Simulation summary

Ti₂MoRu₃ (P4/mmm, no. 123)
functional: PET-OMAD-S (machine-learned potential)
mean atomic volume: 14.2 Å³ per atom

SrPbZr₂O₆ (Pmm2, no. 25)
functional: MACE-MPA-0 (machine-learned potential)
mean atomic volume: 15.1 Å³ per atom

cubic HfO2 (Fm-3m), at 16 GPa
functional: PBE
mean atomic volume: 10.1 Å³ per atom
lab value: HfO2 (Fm-3m) at ambient pressure: volume 11.15 Å³/atom (diffraction)

InAl₅Sb₆ (P31m, no. 157), ε_biax = -1.2% in the (101̄0) plane
functional: PBE
hole effective mass (harmonic mean over directions): 0.173 m_e
E_strain: 2.775 meV/atom
mean in-plane stress (negative in compression): -1.192 GPa

YTeCl (P6₃mc, no. 186), cell parameters taken from BiTeCl
functional: PBE0@PBE
computed lowest direct bandgap: 3.793 eV

B4 MgO, cell parameters taken from ZnO
functional: PBE0@PBE
computed bandgap: 6.01 eV
lab value: unstrained MgO (phase not stated): band gap 7.8 eV (bulk value, approximate)

Mn₂FeNi₃ (Cmmm, no. 65)
functional: MEAM (force field)
remark: doubtful: it relaxed to a cell whose proportions differ from the given one's by over 8%
frequency of the lowest Γ-point optical mode (negative values denote imaginary frequencies): 143.3 cm⁻¹

TiPdGe (P-62m), -2% uniaxial strain along [11-20]
functional: PBEsol
lattice parameter c: 3.728 Å
theoretical density: 8.286 g cm⁻³
mean nearest-neighbour distance: 2.529 Å
minimum first-shell coordination distance d_min of Pd: 2.442 Å
longest Pd–X distance (X = first-shell neighbor): 2.510 Å
average strain perpendicular to the loading direction: 0.727 %
lab value: unstrained TiPdGe (P-62m): a = 6.603, c = 3.7 Å (X-ray diffraction)

Fe₂PtNi₂ (R3̄m, no. 166)
functional: PBEsol
theoretical density: 11.74 g cm⁻³
mean nearest-neighbour distance: 2.480 Å
a-axis length: 2.592 Å
lattice parameter c: 30.93 Å
mean bond length between the Pt site and its 12 nearest neighbours: 2.634 Å

Cs4AgInH8 (Cmmm)
functional: PBE
formation energy: 0.05 eV atom⁻¹

Ba₂HfO₄ (I4/mmm, no. 139)
functional: PET-OMat-S (machine-learned potential)
mean atomic volume: 17.1 Å³ per atom

GeTiO₄ (P312, no. 149)
functional: HSEsol
computed bandgap: 5.65 eV